crystal & symmetry & theory & bulk modulus B_0 [GPa] & measured \\
\hline
CoPdS2 & C2 & r²SCAN & 81 & - \\
SiP2O7 & C2 & r²SCAN & 172 & - \\
Ba2 Cr1 Nb4 O9 & Pmmm, no. 47 & r²SCAN & 192 & - \\
Ga2 S5 V2 & P-3m1, no. 164 & r²SCAN & 33 & - \\
Co1 Ge1 Ni1 & P63/mmc, no. 194 & r²SCAN & 181 & - \\
Co2 Mn1 O4 Zn1 & Pmc21, no. 26 & r2SCAN+U & 138 & - \\
half-Heusler LaPtBi & - & r²SCAN & 85 & - \\
CuAl2-type Mo2B & - & r²SCAN & 305 & bulk modulus 310 GPa (powder, XRD in a diamond anvil cell to 40 GPa) \\
Co2 Cr1 Ge1 & P63/mmc, no. 194 & r²SCAN & 146 & - \\
O9 Re1 Sr3 Ti2 & P-3m1, no. 164 & r2SCAN+U & 192 & - \\
B2 P2 Zr1 & P-6m2, no. 187 & r²SCAN & 152 & - \\
SC16 GaAs & Pa-3 & r²SCAN & 68 & GaAs (cubic, F-43m): bulk modulus 75 GPa \\
Fe3 Mn4 Mo1 & Fmmm, no. 69 & r²SCAN & 126 & - \\
Fe3MoO6 & R-3 & r2SCAN+U & 166 & - \\
Ge1 V1 Zr1 & P-62m, no. 189 & r²SCAN & 135 & - \\
Ag1 Bi1 Cd1 Sn1 Sr2 & P3m1, no. 156 & r2SCAN+rVV10 & 43 & - \\